Computed values

Q: What does HSE06@PBE give for a sheet of In4SSe2Te3?
A: The calculated direct band gap is 0.894 eV.

Task: estimate the r2SCAN result for cubic potassium metaniobate.
Answer: calculated direct band gap 2.592 eV

In the lab, unstrained In0.5Ga0.5As (alloy, F-43m) shows a band gap of 0.75 eV.
Task: estimate the r2SCAN result for CuAu-I ordered In0.5Ga0.5As (-0.75% isotropic strain within the (001) plane).
Answer: calculated direct band gap 0.317 eV

Experiment gives unstrained KI (Fm-3m) a band gap of 6.34 eV.
Task: estimate the HSE06@PBE result for CsCl-type potassium iodide (+1.6% isotropic strain within the (110) plane).
Answer: calculated direct band gap 4.617 eV

Q: What does PBE give for ordered Mg0.25Cd0.25Zn0.5O (space group Pm, monoclinic)?
A: The calculated direct band gap is 0.785 eV.

In the lab, unstrained Se (P3221) shows a smallest direct gap of 1.95 eV (at an unstated temperature).
Task: estimate the optB88-vdW result for trigonal Se (space group P3221) (+0.8% biaxial strain in the (0001) plane).
Answer: calculated direct band gap 0.714 eV

Q: What does HSE06@PBE give for cubic perovskite KMgF3 (space group Pm-3m)?
A: The calculated direct band gap is 9.470 eV.

Q: What does LDA give for brucite MgH2O2 (space group P-3m1, trigonal)?
A: The calculated direct band gap is 4.665 eV.

Task: estimate the HSE06@PBE result for orthorhombic ZnSiN2 (space group Pna21) (at 10 GPa).
Answer: calculated direct band gap 5.556 eV

Task: estimate the GW (G0W0@PBE) result for rubidium niobate (RbNbO3) (space group Pm-3m, cubic) (in the KNbO3 lattice).
Answer: calculated direct band gap 2.861 eV

When SrHfO3 (Pnma) is measured, the band gap is 6.1 eV (film, spectroscopic ellipsometry).
Task: estimate the HSE06 result for SrHfO3 (space group R3m).
Answer: calculated direct band gap 5.744 eV

Task: estimate the PBE result for PbMgS2 (space group R3m, rhombohedral).
Answer: calculated direct band gap 1.760 eV

When Ga0.75Al0.25As (alloy, F-43m) is measured, the band gap is 1.81 eV (film, 300 K, direct, reflectivity).
Q: What does GW (G0W0@PBE) give for ordered Ga0.75Al0.25As (space group P3m1, trigonal)?
A: The calculated direct band gap is 1.342 eV.

In the lab, unstrained ZnSe (F-43m) shows a band gap of 2.58 eV (298 K, direct).
Task: estimate the r2SCAN result for zinc monoselenide (ZnSe) (in the ZnS lattice).
Answer: calculated direct band gap 2.558 eV

Task: estimate the PBE0@PBE result for Al3As2Sb (space group P3m1) (+1% biaxial strain in the (0001) plane, other dimensions held).
Answer: calculated direct band gap 1.651 eV

Task: estimate the SCAN result for ordered Ge0.5Si0.5O2 (space group Pmma, orthorhombic).
Answer: calculated direct band gap 4.714 eV